Formula, Symmetry, Case, Method, Remark, Result, experiment
MgMnTe2, P-4m2, -, r2SCAN+rVV10, -, elongation of the equilibrium crystal shape 1; flatness of the Wulff construction 1.01; largest {hkl} Wulff area fraction 59 %; weighted surface energy of the Wulff shape 0.50 J m⁻²; nanoparticle formation energy (size 5 nm) -0.649 eV per atom; particle sphericity from the Wulff construction 0.93, -
HfMoSi, Pnma, -, r2SCAN+rVV10, -, volume 16.3 A^3/atom, -
inverse spinel MgGa2O4, "Imma, orthorhombic", -, DFT-r2SCAN, -, shear elastic modulus 101 GPa; modulus of elasticity 259 GPa, -
monoclinic B4 C1, "Cm, monoclinic", Ag interstitial, "r2SCAN, against HSE06's band edges", -, position of the defect's donor level below E_CBM 1.06 eV; acceptor charge transition level referenced to the VBM 2.74 eV; distance of the deepest charge transition level from the closer band edge 1.06 eV, -
tetragonal Ag1 Ga1 Hg2 Te4, "I-4, tetragonal", -, r2SCAN+rVV10, -, E_form -0.23 eV per atom, -
hexagonal Al1 C2 Ti3, "P63/mmc, hexagonal", spin-unpolarized, DFT-r2SCAN, -, calculated band gap 0.00 eV, "Al1 C2 Ti3 (MAX phase, P63/mmc): band gap 0 eV (a metal, no gap)"
monoclinic Fe5 Ni7, "C2/m, monoclinic", -, DFT-r2SCAN, -, shear elastic modulus 67 GPa; modulus of elasticity 181 GPa, -
rhombohedral Ca3 Ge1 N3, "R-3, rhombohedral", -, r2SCAN+rVV10, -, shear elastic modulus 58 GPa; modulus of elasticity 141 GPa, -
Ag5SiO4, Pnnm, -, "r2SCAN, without spin-orbit coupling, averaged at 300 K, over all directions", -, average hole effective mass 1.87 m_0, -
hexagonal Ga1 Hf4 N3, "P63/mmc, hexagonal", -, DFT-r2SCAN, -, bulk modulus K 210 GPa, -
monoclinic O12 Sn1 V4, "C2, monoclinic", -, DFT-r2SCAN, -, volume 14.7 A^3/atom, -
L12 CrPt3, "Pm-3m, cubic", -, DFT-r2SCAN, the magnetic order is undecided, net magnetization 0.00 μ_B/atom, "saturation moment per atom 0.545 μB (Cu3Au type, 0 K, ordered state)"
orthorhombic IrSi (011), -, sites: 1, "RPA, on RPBE's structures", -, CO adsorption energy (RPA) -1.02 eV, -
monoclinic Ba2 O8 P2 Zn1, "C2/m, monoclinic", -, DFT-r2SCAN, -, E_form -2.79 eV per atom, -
güggenite (Cu2MgO3), -, (001) face, DFT-r2SCAN, -, surface energy σ 0.82 J m⁻², -
cubic HgTe, "F-43m, cubic", -, r2SCANh, -, volume 35.1 A^3/atom, volume 33.85 Å³/atom (diffraction)
rhombohedral Al3 Cu4 (14-50), "R-3, rhombohedral", -, DFT-r2SCAN, -, surface energy σ 1.16 J m⁻², -
orthorhombic Gd1 Pt1 Y1, "Pnma, orthorhombic", -, DFT-r2SCAN, -, net magnetization 0.00 μ_B/atom, -
tetragonal Al1 Na1 Se2, "I-42d, tetragonal", -, G0W0 with spin-orbit coupling, -, calculated band gap 4.52 eV, -
triclinic Mg3Al4Mo(HPO4)4(PO4)4·8H2O, "P1, triclinic", -, DFT-r2SCAN, -, bulk modulus K 41 GPa, -
sulvanite-type Cu3VSe4, -, -, DFT-r2SCAN, -, net magnetization 0.00 μ_B/atom, -
orthorhombic Ca3 Mg1 Te4, "Cmmm, orthorhombic", -, "r2SCAN+U ΔSCF, scaled to measurement", -, predicted lowest Ce³⁺ 4f → 5d excitation energy 2.50 eV, -
orthorhombic Ba3 Mo1 N4, "Pbca, orthorhombic", -, DFT-r2SCAN, -, net magnetization 0.00 μ_B/atom, -
Li4Pd3Ga, Im-3m, (321) surface, DFT-r2SCAN, -, surface energy σ 0.96 J m⁻², -
orthorhombic Ag1 F1 O1, "Immm, orthorhombic", -, r2SCAN+rVV10, -, E_form -0.76 eV per atom, -
orthorhombic Mo1 Ta1 W1, "Fmm2, orthorhombic", -, DFT-r2SCAN, -, bulk modulus K 265 GPa, -
rhombohedral Cr2 O11 Ta2, "R-3m, rhombohedral", "scheme: MBD-FI, parts: layers", HSE06 without dispersion (on r2SCAN+U+rVV10's structures), -, exfoliation energy per unit area from dispersion-uncorrected HSE06 -5.8 meV/Å², -
rhombohedral Cr1 Cu1 F6, "R-3, rhombohedral", -, r2SCAN+U, -, shear elastic modulus 49 GPa; modulus of elasticity 114 GPa, -
monoclinic Ba6 Ga4 O15 Sc2, "Cc, monoclinic", -, DFT-r2SCAN, -, calculated minimum direct band gap 4.17 eV, -
Ca3Al2P4, C2/c, -, DFT-r2SCAN, -, net magnetization 0.00 μ_B/atom, -
orthorhombic Al1 B1 Ca1 O4 (010), "Ccc2, orthorhombic", -, DFT-r2SCAN, -, surface energy σ 0.44 J m⁻², -
rhombohedral Ga1 In3 O6, "R-3, rhombohedral", -, G0W0 from r2SCAN, -, calculated difference between the direct and fundamental G0W0 band gaps without excitonic effects 0.11 eV, -